Simulation summary

When KZrSnF7 in Pmna, no. 53 is calculated with PBE0, the ε_s is 13.9. When MgZnSeS in P3m1, no. 156 is calculated with strained cells' levels (r2SCAN, without spin-orbit coupling), the deformation potential constant for holes is 2.5 eV. When W3CoB3(113) in Cmcm, no. 63 (no spin) is calculated with r2SCAN meta-GGA, the specific surface energy is 3.20 J/m^2. When ZrCo4Al in F-43m is calculated with r2SCAN+DMFT at 600 K with a fixed double counting, paramagnetic, with an assumed rate for phonons (remark: with mostly assumed scattering), the DMFT resistivity at 600 K is 75 μΩ cm and the DMFT Seebeck coefficient at 600 K is -41.3 uV/K. We ran HSEsol on Zn3BeTe4 in P-43m, no. 215 and found that its ε_s is 9.5. We ran Boltzmann equation in r2SCAN+U on gamma-Fe2WO6 (remark: without scattering by spins) and found that its lattice thermal conductivity anisotropy κ_max/κ_min at 300 K (r2SCAN+U, BTE) is 1.77, its lattice thermal conductivity along the least conductive direction at 300 K (BTE, r2SCAN+U) is 3.51 W/(m K) and its average lattice thermal conductivity at 300 K (r2SCAN+U) is 4.86 W/(m K). We ran r2SCAN meta-GGA on LiInO2 in I41/amd, no. 141 and found that its average volume per atom is 10.9 Å³ per atom. We ran Eliashberg theory (on r2SCAN's linear response, with PBEsol's spin-orbit correction) on Na3Sn2 in R-3m and found that its Sommerfeld coefficient γ (r2SCAN, SOC-corrected where applicable) is 6.20 mJ/(mol K²), its superconducting transition temperature from anisotropic Eliashberg theory in r2SCAN, including any correction for spin-orbit coupling is 1.8 K, its λ_ep (r2SCAN, with any SOC correction) is 0.62, its T_c (iso. Eliashberg, r2SCAN, incl. any SOC correction) is 1.1 K, its London magnetic penetration depth of the defect-free crystal (r2SCAN plus any SOC correction) is 116 nm and its clean-limit coherence length (r2SCAN, with any SOC correction) is 312 nm. We ran r2SCAN+rVV10 on Te2Se in P63mc, no. 186 and found that its E_f is 0.04 eV atom⁻¹. We ran r2SCAN+rVV10 on PrCu2Si2 in I4/mmm, no. 139 and found that its median-to-maximum ratio of the plasma frequencies along the three principal axes is 0.98, its solar absorptance α_s (flat surface) is 46 %, its visible light transmission (VLT) at 10 nm film thickness is 27 %, its plasmonic FOM (−Re ε/Im ε) at 633 nm is 0.00, its reflectance (633 nm) is 53 % and its polarization-dependent reflectance difference (633 nm) is 2 points. We ran Boltzmann equation in PET-MAD, on a structure that the potential relaxed and DFT didn't on AgGaSe2 in I-42d, no. 122 (temperature: 300) and found that its average lattice thermal conductivity at 300 K from the Boltzmann transport equation with a machine-learned potential is 0.944 W/(m K), its largest eigenvalue of the κ_l tensor at 300 K (MLIP + BTE) is 0.99 W/(m K), its lowest directional lattice thermal conductivity at 300 K from the Boltzmann transport equation with a machine-learning interatomic potential is 0.85 W/(m K), its κ_ph anisotropy ratio (max/min, 300 K, MLFF + BTE) is 1.16, its mean lattice contribution to the thermal conductivity at 300 K with all elements monoisotopic (Boltzmann equation, machine-learnt potential) is 0.95 W/(m K) and its phonon ⟨Γ/ω⟩ at 300 K (MLIP, BTE) is 4.40 %. In the lab, AgGaSe2 (I-42d) shows a thermal conductivity of 1.1 W/(m K) (295 K, earlier value). When MgHg4Te5 in I-4 (temperature: 300, mass of: Mg, mass: 200.6) is calculated with Boltzmann equation in the hybrid HSE06, with Mg's mass set to 200.6, the direction-averaged lattice thermal conductivity κ_lat at 300 K from the HSE06 phonon BTE with one element's atomic mass altered is 1.22 W/(m K), the lattice thermal conductivity along the most conductive direction at 300 K from the Boltzmann transport equation (HSE06, atomic mass of one element changed) is 1.26 W/(m K), the lowest directional κ_L at 300 K from the HSE06 phonon Boltzmann transport equation with one element's mass modified is 1.15 W/(m K), the HSE06 BTE anisotropy factor of κ_lat (max/min over directions) at T = 300 K with the mass of one atomic species changed is 1.09, the mean lattice thermal conductivity κ_l at 300 K from HSE06 Boltzmann transport, with all elements monoisotopic and one assigned a different mass is 1.23 W/(m K) and the phonon ⟨Γ/ω⟩ at 300 K (HSE06, BTE, modified mass for one element) is 4.59 %.